Calculated properties

Crystal	Space group	System	Functional	Remark	Result	measured
Ru8Cu	I4/mmm	-	PET-OMat-S (machine-learned potential)	-	isotropic shear modulus μ (Hill approximation) 147.9 GPa; VRH-averaged elastic modulus E 373.7 GPa; elastic stiffness constant C11 466.4 GPa; elastic stiffness constant C12 126.2 GPa; elastic stiffness constant C13 195.8 GPa; elastic stiffness constant C33 403.2 GPa	-
CoO	F-43m	spins parallel	rVV10	-	DOS near EF (about ±0.4 eV) 1.081 states/eV per atom; DOS spin polarization near EF -28.47 %; maximum local spin moment 2.118 μ_B	CoO (NaCl type): ordered moment 3.8 μB (for Co, low temperature, type 2 structure, moment 11.5 deg from [001], neutron diffraction)
CsRbIn2Br4	C2	C2 order with 67% unlike pairs	HSEsol	-	computed band gap Eg 2.8 eV	-
Ba6Sr5CaMg4	C2/m	+2% biaxial strain in the (010) plane	DFT (r2SCAN)	-	maximum distance from Mg to its first-shell neighbors 4.334 angstrom; εzz (z normal to the (010) plane) -2.176 %	-
Ta5WCo4	P4/mmm	-	r²SCAN+rVV10	-	volume per atom 14 Å³/atom	-
Zr4Nb5	P-3m1	-	DFT (PBEsol)	without LO-TO splitting	top zone-centre optical mode 206 cm^-1	-
Ir6Pt	C2/m	-	hybrid DFT (HSE06)	without LO-TO splitting	top zone-centre optical mode 192 cm^-1	-
FeIr3Ga2	P4/mmm	+2% biaxial strain in the (110) plane	DFT (PBEsol)	-	εzz (z normal to the (110) plane) -1.866 %	-
LaFeIrSn2	I-4m2	-	MS-PBEl	not the ground state; doubtful: it includes the strain energy of another functional's geometry	enthalpy of formation -0.4 eV atom⁻¹	-
IrPd	I41/amd	-	DFT (PBEsol)	-	elastic stiffness constant C13 228.8 GPa; elastic stiffness constant C33 447.2 GPa; elastic stiffness constant C44 158.4 GPa; ν (Hill average) 0.305; longitudinal wave velocity of the polycrystalline aggregate 5.213 km/s; polycrystalline transverse sound velocity 2.759 km/s	-
CoPdPt6Ni6	Cm	-	MACE-MPA-0 (machine-learned potential)	-	bulk elastic modulus 221 GPa	-
NaSn2As2	R-3m	-1.5% uniaxial strain along [1-100]	PET-MAD-S 1.6 (machine-learned potential)	-	volume per atom 25 Å³/atom	unstrained NaSn2As2 (R-3m): volume 25.55 Å³/atom (diffraction)
Sr2SnO4	P42/ncm	+1% uniaxial strain along [001]	DFT (PBEsol)	-	lowest photon energy hν with α ≥ 10 μm⁻¹ 4.033 eV; reflectance (589 nm) 12.59 %; 589 nm refractive index 2.100; k at 589 nm 0.000; 193 nm refractive index 2.260; k at 193 nm 0.951	-
MoRu4Ge3	I4/mmm	-	DFT-LDA	doubtful	DOS spin polarization near EF 23.49 %	-
Sc2Fe2CoAl	C2/m	+2% biaxial strain in the (100) plane	SevenNet-l3i5 (machine-learned potential)	-	E(ε) − E(0) 5.358 meV atom⁻¹; half-trace of the in-plane stress tensor (compression negative) 2.886 GPa	-
MgPd3	Pmmn	-	DFT (r2SCAN)	-	DOS near EF (about ±0.2 eV) 0.670 states/eV per atom	-
Al4CO4	Cmc21	-	LAK	-	median optical transition energy 10.09 eV	-
FeCuSi	Cmcm	at 8 GPa	SevenNet-l3i5 (machine-learned potential)	-	volume per atom 11 Å³/atom	-
RbK2Yb3S6	C2/m	-	DFT (PBEsol)	-	enthalpy of formation -1.6 eV atom⁻¹	-
Pt10NiPd	C2/m	-	EAM (force field)	doubtful: the cells may differ in a second way, such as a distortion that only some of them made, so their differences needn't come from the stated change	relative energy vs. Cm ordering 41.08 meV atom⁻¹	-
Ta3TeSeS4	-	2D slab	DFT (r2SCAN)	-	⟨dNN⟩ 2.514 angstrom; thickness d from the bottommost to the topmost atom 3.603 angstrom; length of lattice vector a 5.983 angstrom; cell length b 10.35 angstrom; mean bond length between the Ta site and its 6 nearest neighbours 2.548 angstrom	-
Ag2SiSe2S	Cmc21	-	MACE-MPA-0 (machine-learned potential)	-	bulk elastic modulus 38 GPa	-
ZnGa2O4 spinel	-	+1.6% uniaxial strain along [001]	DFT (r2SCAN)	-	conduction-band effective mass 0.26 m₀	-
SnH3Cl	Cmc21	-	revTPSS	-	harmonic average of the effective mass of holes over crystal directions 1.774 m₀	-
La2MnO4	Fmmm	-	PBEsol+DMFT	-	largest paramagnetic-state d-shell local moment at long times 4.597 μ_B; maximum equal-time d-shell moment 4.643 μ_B	-
SbAlCl6	C2/m	-	rev-vdW-DF2	doubtful	harmonic average of the effective mass of holes over crystal directions 1.973 m₀	-
SrBi4O6Br2	I4/mmm	-	rVV10	-	computed band gap Eg 0.0 eV	-
Ta2TiSiC4	P3m1	P3m1 order with 20% unlike pairs	DFT (r2SCAN)	-	volume per atom 13 Å³/atom	-
TeP2O6F2	P-3	-	PBEsol+D3(BJ)	-	computed direct gap Eg,dir 3.743 eV	-
SrHfPb2O6	F-43m	-	GAM	-	computed band gap Eg 2.2 eV	-
SrCa3Po4	Pm-3m	-	DFT (PBEsol)	-	elastic stiffness constant C44 14.57 GPa; ν (Hill average) 0.251; longitudinal wave velocity of the polycrystalline aggregate 3.179 km/s; polycrystalline transverse sound velocity 1.834 km/s; Debye temperature from elastic constants 185.4 K	-
AlB4P5	R3m	-	DFT (PBEsol)	-	volume per atom 13 Å³/atom	-